{"formula": "alpha-TiO", "xc": "r²SCAN+U", "average vibrational frequency of the titanium atoms [cm-1]": 265, "average vibrational frequency of the oxygen atoms [cm-1]": 433}
{"formula": "Cr2HfS4", "sg": "C2/m", "case": "at T = 300 K", "xc": "r²SCAN", "median mean free path Λ of thermal energy carriers [nm]": 28, "median vg (heat carriers) [km s⁻¹]": 2.7, "κ-weighted median phonon relaxation time [ps]": 9.0}
{"formula": "CsMnF4", "sg": "P4/n", "xc": "r²SCAN+U", "mean atomic volume [A^3/atom]": 16.8, "measured": "volume 17.45 Å³/atom (293 K, diffraction)"}
{"formula": "Li3GaSiO5", "sg": "Pna21", "xc": "r²SCAN", "largest thickness-shear coupling k² [%]": 9.5, "thin-film piezo coefficient e31f (max.) [C m⁻²]": 0.69, "largest piezoelectric energy harvesting (PEH) figure of merit [GPa]": 7.1}
{"formula": "Ag2SnTe2Se", "sg": "Cmc21", "xc": "r²SCAN + spin-orbit coupling", "remark": "The undoped crystal's own electrons and holes change the coefficient by 10 μV/K or more up to 10¹⁹ per cm³ at 300 K, up to 10²⁰ at 600 K and up to 10²⁰ at 900 K, and the second set's often at heavier doping and lower temperature too. Those values, of which some even have their sign reversed, hang on the gap, and on giving electrons and holes the same relaxation time. r2SCAN usually makes a gap too narrow. HSE06 gives these bands a gap of 0.37 eV", "Seebeck coefficient α at 300 K without doping [μV/K]": -136, "Seebeck coefficient α at 600 K without doping [μV/K]": -98, "Seebeck coefficient α at 900 K without doping [μV/K]": -79}
{"formula": "SrCaMgAs2", "sg": "Cmc21", "case": "at T = 300 K", "xc": "r²SCAN+rVV10", "frequency at 50% cumulative lattice thermal conductivity for 100 nm grains [cm-1]": 65, "frequency at 90% cumulative lattice thermal conductivity for 100 nm grains [cm-1]": 135}
{"formula": "PN2H", "sg": "P2/c", "xc": "r²SCAN", "Fröhlich α (electrons)": 2.74, "polaron binding energy E_pol (electron) [meV]": 232, "electron polaron mass [m_0]": 2.6, "effective LO phonon energy ħω_LO [meV]": 84}
{"formula": "BaAlH5", "sg": "Pna21", "xc": "r²SCAN", "mean atomic volume [A^3/atom]": 11.7}
{"formula": "Ta2Nb3Mo2", "sg": "R-3m", "xc": "r²SCAN", "superconducting energy gap [meV]": 0.58, "relative variation of the superconducting energy gap Δ [%]": 44, "London length λL [nm]": 39, "coherence length ξ [nm]": 120, "phonon-enhanced Sommerfeld coefficient [mJ/(K² mol of formula units)]": 26, "total DOS at the Fermi level (both spins) [per eV per atom]": 0.96}
{"formula": "Bi2AlSe2BrCl4", "sg": "P-1", "xc": "r²SCAN+rVV10 and r²SCAN", "effective LO phonon energy ħω_LO [meV]": 19}
{"formula": "Nb2FeNiSn2", "sg": "I-42d", "xc": "r²SCAN", "Nb c-axis RMS displacement at 298 K [Å]": 0.061, "√⟨u_⊥c²⟩ of Nb at 298 K [Å]": 0.061, "Fe c-axis RMS displacement at 298 K [Å]": 0.061, "√⟨u_⊥c²⟩ of Fe at 298 K [Å]": 0.061, "Ni c-axis RMS displacement at 298 K [Å]": 0.064, "√⟨u_⊥c²⟩ of Ni at 298 K [Å]": 0.064}
{"formula": "MoTe2", "sg": "P-6m2", "xc": "HSE06 + spin-orbit coupling", "intrinsic Seebeck coefficient along the a axis at 600 K [μV/K]": -149, "intrinsic Seebeck coefficient along the a axis at 900 K [μV/K]": -118}